First-principles data

Within r2SCAN+rVV10, LiCrP₂Se₆ (#5) is found to have an atomic volume of 22.7 Å³/atom.
YZnSb₂ (#129) (spin-paired calculation) was studied in r2SCAN, where its atomic volume equals 24.6 Å³/atom.
Within r2SCAN+rVV10, CsSr₂InCl₆ (#146) is found to have an atomic volume of 34.0 Å³/atom.
La2Co3 (Cmce) was studied in r2SCAN, where its atomic volume equals 20.0 Å³/atom. As measured, it has a volume of 19.59 Å³/atom (diffraction).
NaDyPt4 (F-43m) was studied in PBE, where its atomic volume equals 18.4 Å³/atom.
NbPt₃ (#194) was studied in PBE, where its atomic volume equals 15.9 Å³/atom. In experiments on NbPt3 (P21/m), the volume is 15.35 Å³/atom (diffraction).
MnMo₂O₇ (#149) was studied in r2SCAN+U, where its atomic volume equals 18.9 Å³/atom.
Within PBE, KTiO(BO₃) (#143) is found to have an atomic volume of 13.7 Å³/atom.
Within r2SCAN+rVV10, BaMgSiS4 (I222) is found to have an atomic volume of 25.5 Å³/atom.
Cs₂PbCuCl₆ (#225) was studied in r2SCAN+rVV10, where its atomic volume equals 28.2 Å³/atom.
Within PBE, MnP-type FeP (Pnma) is found to have an atomic volume of 11.3 Å³/atom. As measured, it has a volume of 11.80 Å³/atom (diffraction).
Within HSE06+D3, SnP₂Se₃S₃ (#146) is found to have an atomic volume of 23.1 Å³/atom.